Simulation summary

1. calcium zinc germanide (CaZnGe) (P63mc), at 0.5 GPa: PBEsol+D3(BJ) electronic DOS in a window of about ±0.2 eV centered on the Fermi energy 0.090 states/eV per atom
2. magnesium yttrium selenide (MgY4Se7) (Cm): PET-OMat-S (machine-learned potential) formation energy per atom -1.8 eV atom⁻¹
3. Pt2PdAu3 intermetallic (P-3m1): EAM (force field) elastic stiffness coefficient c44 28.34 GPa, highest zone-center phonon frequency of the computed cell 163.5 cm⁻¹, ΔH_mix relative to PtPd2 (P-3m1) and PtAu2 (P-3m1) -9.199 meV/atom, Voigt-Reuss-Hill Poisson ratio ν_VRH 0.410, longitudinal acoustic velocity (polycrystalline average) 3.542 km s⁻¹, S-wave velocity of the polycrystalline material 1.384 km s⁻¹
4. Ca4PCl5 (C2/m), -2% uniaxial strain along [100]: HSE theoretical smallest direct gap 2.888 eV
5. ZnRb2GeSe4 (I-42m): DD-RSH-CAM theoretical smallest direct gap 3.740 eV
6. scandium yttrium nitride (Sc4YN5) (I4/m): GGA-PBEsol formation energy per atom -2.0 eV atom⁻¹
7. strontium lead sulfide (Sr4PbS5) (I4/mmm): PET-MAD-S 1.6 (machine-learned potential) formation energy per atom -2.2 eV atom⁻¹
8. NaGeO6I (P312), -1% biaxial strain in the (0001) plane: GGA-PBEsol total energy per atom referenced to zero strain 2.479 meV/atom, ⟨σ∥⟩ (tension positive) -3.156 GPa
9. cadmium germanium nitride (R-3m): DFT-LDA mean atomic volume 16 Å³/atom
10. Cd3PBrI2 (Pm): HSE theoretical Eg 2.1 eV
11. ZrHfCSb (P63mc): r2SCAN+rVV10 mean atomic volume 18 Å³/atom
12. monoclinic niobium(IV) telluride: HSE06+D3(BJ) theoretical Eg 0.0 eV [lab value: band gap 0 eV (a metal, no gap)]
13. rubidium thorium lead sulfide (Rb2ThPbS4) (P2/m): r2SCAN+SOC electron band mass 0.87 mₑ
14. lanthanum carbide (La3C) (R-3m): OFR2 theoretical Eg 0.0 eV
15. SnGe3S2Se2 (R3m): SG4 formation energy per atom -0.3 eV atom⁻¹
16. AlIn2NP2 (I-4m2): PET-OMAD-S (machine-learned potential) Voigt–Reuss–Hill shear modulus 40.69 GPa, Young's modulus E in the Hill approximation 105.7 GPa, elastic stiffness coefficient c11 158.5 GPa, elastic stiffness coefficient c12 37.23 GPa, elastic stiffness coefficient c13 69.00 GPa, elastic stiffness coefficient c33 121.4 GPa
17. rocksalt titanium(IV) carbide (Fm-3m), -0.75% uniaxial strain along [001]: GFN1-xTB (tight binding) total energy per atom referenced to zero strain 0.620 meV/atom, longitudinal stress in uniaxial tension (+) or compression (−) -2.807 GPa
18. anti-CdI2-type dititanium monoxide, -1% uniaxial strain along [1-100]: HSE mean atomic volume 12 Å³/atom
19. tin carbide (Sn5C3) (I-42m): PET-OMat-S+D3(BJ) (machine-learned potential) elastic stiffness coefficient c44 67.38 GPa, Voigt-Reuss-Hill Poisson ratio ν_VRH 0.261, Vickers hardness (empirical model) 7.505 GPa, longitudinal acoustic velocity (polycrystalline average) 4.844 km s⁻¹, S-wave velocity of the polycrystalline material 2.757 km s⁻¹, elastic Debye temperature θD 336.2 K
20. NbCrBa2SO5 (I4mm): PBEsol+SOC (remark: not the ground state) total magnetic moment per atom 0.3 μ_B/atom
21. rocksalt lead monotelluride (Fm-3m), +1.5% uniaxial strain along [110]: GFN1-xTB (tight binding) mean atomic volume 30 Å³/atom [lab value: unstrained PbTe (Fm-3m): volume 33.61 Å³/atom (298 K, diffraction)]
22. cadmium aluminum boride (Cd3AlB8) (P6/mmm): MS-B86bl electronic DOS in a window of about ±0.4 eV centered on the Fermi energy 0.216 states/eV per atom
23. TiTaGe2Si2 (C2/m): r2SCAN+SOC formation energy per atom -0.2 eV atom⁻¹
24. yttrium cobalt nickel selenide (Y2CoNiSe6) (R-3): r²SCAN formation energy per atom -1.1 eV atom⁻¹
25. CoMn7 intermetallic (Fm-3m): GGA-PBEsol bulk modulus B0 259 GPa
26. gallium vanadium oxide (Ga3VO7) (R3m), +2% biaxial strain in the (11-20) plane, other dimensions held: GGA-PBEsol lowest optical phonon frequency at Γ (imaginary shown as negative) 59.53 cm⁻¹, mean electronic dielectric constant ε∞ 4.245, static refractive index n(0) averaged over directions 2.060
27. ruthenium silicide (Ru2Si) (Fm-3m), at 8 GPa: GGA-PBEsol lowest optical phonon frequency at Γ (imaginary shown as negative) 205.4 cm⁻¹
28. hafnium(IV) silicate (P63mc): HSE theoretical Eg 6.3 eV [lab value: HfSiO4 (amorphous): band gap 6.0 eV]
29. SrOs2O6 (P-31m), +0.5% biaxial strain in the (0001) plane: DFT-LDA mean atomic volume 13 Å³/atom
30. SrScAgS3 (Cmcm): HSE bulk modulus B0 59 GPa
31. Ge2SeTe (R3m): LAK (remark: doubtful: the gap is so narrow that the bands may be inverted) harmonic average of the effective mass of holes over crystal directions 0.367 mₑ
32. Sr2Si3Al (P-6m2): HSE mean atomic volume 24 Å³/atom